Calculated properties

[r2SCAN] rhombohedral YOF (R-3m): calculated smallest direct gap = 5.564 eV [observed: band gap = 7.2 eV (powder)]
[HSE06] ordered CdSe0.75Te0.25 (P3m1, trigonal), -1.5% uniaxial strain along [0001]: calculated smallest direct gap = 1.040 eV
[PBE] ordered Ga0.75Al0.25N (Pm, monoclinic), -0.75% biaxial strain in the (001) plane: calculated smallest direct gap = 2.273 eV [observed: Ga0.75Al0.25N (alloy, P63mc): band gap = 3.95 eV (film, 106 nm, 300 K, spectroscopic ellipsometry)]
[r2SCAN] TiPbO2S (P4mm, tetragonal), at 5 GPa: calculated smallest direct gap = 1.594 eV
[HSE06@PBE] In2AgLiSe4 (I-4, tetragonal): calculated smallest direct gap = 1.695 eV
[r2SCAN+rVV10] ordered In0.5Ga0.5P (P3m1, trigonal): calculated smallest direct gap = 1.044 eV [observed: In0.5Ga0.5P (alloy, F-43m): band gap = 1.9 eV (295 K)]
[PBE+D4] ordered In0.5Ga0.5N (Pmc21, orthorhombic), -0.75% uniaxial strain along [010]: calculated smallest direct gap = 0.554 eV [observed: In0.5Ga0.5N (alloy, wurtzite, P63mc): band gap = 1.75 eV (film, 295 K, optical absorption)]
[LDA] Be3CdSSe3 (R3m, rhombohedral): calculated smallest direct gap = 2.471 eV
[PBEsol] Sn2CdMgO6 (Pmn21, orthorhombic), -0.75% biaxial strain in the (001) plane: calculated smallest direct gap = 1.653 eV
[HSE06@PBE] TaYO4 (P21, monoclinic), -2% biaxial strain in the (001) plane: calculated smallest direct gap = 5.372 eV [observed: unstrained TaYO4 (C2/c): band gap = 5.0 eV (transmittance)]
[PBEsol] Zr2SnSiO8 (I-4m2), +1% biaxial strain in the (001) plane: calculated smallest direct gap = 3.272 eV
[r2SCAN+rVV10] rutile SnO2 (P42/mnm, tetragonal), +3.38% shear strain between [100] and [001]: calculated smallest direct gap = 1.555 eV [observed: unstrained SnO2 (P42/mnm): band gap = 3.6 eV (bulk)]
[HSE06] TaLi5O5 (C2/m, monoclinic), -1.6% uniaxial strain along [100]: calculated smallest direct gap = 5.359 eV
[GW (G₀W₀@PBE)] zincblende Si0.5Ge0.5 (F-43m, cubic), +2% uniaxial strain along [111], other dimensions held: calculated smallest direct gap = 2.127 eV
[GW (G₀W₀@PBE)] tetragonal PbTiO3 (P4mm) (remark: doubtful: the step to a band edge, which was taken from another method's bands, may not hold here): calculated smallest direct gap = 3.936 eV
[GW (G₀W₀@PBEsol)] zincblende AlAs (F-43m, cubic): calculated smallest direct gap = 2.929 eV [observed: smallest direct gap = 3.03 eV (zincblende, 300 K, excitonic gap, high impurity content, photoluminescence)]
[HSE06@PBE] HfZr3O8 (Pmm2), -2.4% uniaxial strain along [010]: calculated smallest direct gap = 6.235 eV
[optB88-vdW] HfZrO4 (I-4m2), +4.5% shear strain between [110] and [001]: calculated smallest direct gap = 4.153 eV
[HSE06@PBE] Au2BiAsO8 (C2), +3% uniaxial strain along [100], other dimensions held: calculated smallest direct gap = 2.496 eV
[PBE] Ga2CuAgSe4 (I-4, tetragonal) (remark: doubtful: the gap is so narrow that the bands may be crossed or inverted): calculated smallest direct gap = 0.140 eV
[HSE06@PBE] ZnCdMg2O4 (P3m1, trigonal): calculated smallest direct gap = 2.417 eV
[HSE06] ordered Cd0.5Zn0.5Se (R3m, rhombohedral): calculated smallest direct gap = 1.679 eV [observed: Cd0.5Zn0.5Se (alloy, F-43m): band gap = 2.1 eV (experimental value quoted from Adachi's 2009 compilation)]
[HSE06] InYH6O6 (P-6, hexagonal): calculated smallest direct gap = 4.777 eV
[PBE] TiZr2HfO8 (Pm, monoclinic), +3.6% uniaxial strain along [100], other dimensions held: calculated smallest direct gap = 3.245 eV